## tetragonal MgMn₂S₄ in No. 141
r2SCAN meta-GGA results
theoretical direct band gap: 0.32 eV

## monoclinic CrF₆FeK in No. 15
HSE06 hybrid DFT results
theoretical direct band gap: 4.22 eV

## tetragonal H₅Na₃Pd in No. 127
HSE06 hybrid DFT results
theoretical direct band gap: 3.42 eV
theoretical Eg^SOC: 3.40 eV

## CoSO4 in Pnma
HSE06 hybrid DFT results
theoretical direct band gap: 5.04 eV

## orthorhombic Cd₂MgS₃ in No. 44
HSE06 hybrid DFT results
theoretical direct band gap: 2.78 eV
theoretical Eg^SOC: 2.77 eV

## monoclinic F₁₃Mo₂Na₅ in No. 12
HSE06 hybrid DFT results
theoretical direct band gap: 3.97 eV

## rhombohedral CaHfO₃ in No. 167
HSE06 hybrid DFT results
theoretical direct band gap: 5.86 eV
theoretical Eg^SOC: 5.82 eV
theoretical SOC-corrected minimum direct gap: 5.82 eV

## tetragonal BaFeLaNbO₆ in No. 82
HSE06 hybrid DFT results
theoretical direct band gap: 2.48 eV

## orthorhombic Ba₄O₈SbTb in No. 65
HSE06 hybrid DFT results
remark: 4f levels left out
theoretical direct band gap: 4.83 eV
theoretical Eg^SOC: 4.61 eV
theoretical SOC-corrected minimum direct gap: 4.81 eV

## orthorhombic K₂S₃ in No. 36
HSE06 hybrid DFT results
theoretical direct band gap: 2.42 eV
theoretical Eg^SOC: 2.35 eV

## orthorhombic Al₂Se₄Sr in No. 66
HSE06 hybrid DFT results
theoretical direct band gap: 4.15 eV
theoretical Eg^SOC: 4.06 eV

## monoclinic Br₄CsOPa in No. 12
HSE06 hybrid DFT results
theoretical direct band gap: 3.84 eV
theoretical Eg^SOC: 3.40 eV
theoretical SOC-corrected minimum direct gap: 3.62 eV

## trigonal CsI₈In₂Li in No. 147
r²SCAN+rVV10 results
theoretical direct band gap: 2.85 eV
theoretical Eg^SOC: 2.54 eV

## rhombohedral BiLiO₆Ti₂ in No. 146
HSE06 hybrid DFT results
theoretical direct band gap: 4.08 eV
theoretical Eg^SOC: 3.70 eV
theoretical SOC-corrected minimum direct gap: 3.76 eV

## monoclinic C₉H₆CrO₃ in No. 11
HSE06 hybrid DFT results
theoretical direct band gap: 4.24 eV
theoretical Eg^SOC: 4.17 eV

## RbKSn2Br6 in R3
HSE06 hybrid DFT results
theoretical direct band gap: 2.76 eV
theoretical Eg^SOC: 2.49 eV
theoretical SOC-corrected minimum direct gap: 2.50 eV

## tetragonal AcCu₂La₃O₈ in No. 99
HSE06 hybrid DFT results
theoretical direct band gap: 2.38 eV

## rhombohedral BaEu₂O₈V₂ in No. 166
HSE06 hybrid DFT results
theoretical direct band gap: 1.88 eV

## Dy3ReO7 in C2221
r2SCAN meta-GGA results
remark: 4f levels left out
theoretical direct band gap: 0.60 eV

## tetragonal BiOSe₂Y in No. 129
HSE06 hybrid DFT results
theoretical direct band gap: 1.04 eV
theoretical Eg^SOC: 0.39 eV
theoretical SOC-corrected minimum direct gap: 0.40 eV

## MnCrO3 in P-1
HSE06 hybrid DFT results
theoretical direct band gap: 2.89 eV

## orthorhombic AgBiCs₂ in No. 63
HSE06 hybrid DFT results
theoretical direct band gap: 1.46 eV
theoretical Eg^SOC: 1.16 eV
theoretical SOC-corrected minimum direct gap: 1.39 eV

## orthorhombic O₂Sb in No. 52
HSE06 hybrid DFT results
theoretical direct band gap: 3.30 eV
theoretical Eg^SOC: 3.29 eV
theoretical SOC-corrected minimum direct gap: 3.29 eV
measured: O2Sb (phase not stated): optical gap = 2.95 eV (UV spectroscopy); O2Sb (Pna21): band gap = 3.26 eV (powder, UV-vis absorption at room temperature)

## cubic B₃H₁₂U in No. 226
HSE06 hybrid DFT results
theoretical direct band gap: 2.40 eV

## Na2NpO2Br4 in C2/m
HSE06 hybrid DFT results
theoretical direct band gap: 2.64 eV

## hexagonal AgBi₂Rb₅ in No. 194
HSE06 hybrid DFT results
theoretical direct band gap: 0.63 eV
theoretical Eg^SOC: 0.14 eV
theoretical SOC-corrected minimum direct gap: 0.14 eV

## rhombohedral MgMn₄O₈ in No. 166
HSE06 hybrid DFT results
theoretical direct band gap: 1.43 eV

## NH4(HF)7F in P21/c
r²SCAN+rVV10 results
theoretical direct band gap: 8.33 eV

## LiMnP3O9 in P212121
HSE06 hybrid DFT results
theoretical direct band gap: 5.87 eV

## cubic Cl₆Fr₂S in No. 225
HSE06 hybrid DFT results
theoretical direct band gap: 3.21 eV
theoretical Eg^SOC: 3.03 eV
theoretical SOC-corrected minimum direct gap: 3.20 eV

## hexagonal O₄Rb₆Zn in No. 186
r2SCAN meta-GGA results
theoretical direct band gap: 1.83 eV

## triclinic Br₃CuIIn in No. 1
r²SCAN+rVV10 results
theoretical direct band gap: 1.46 eV
theoretical Eg^SOC: 1.41 eV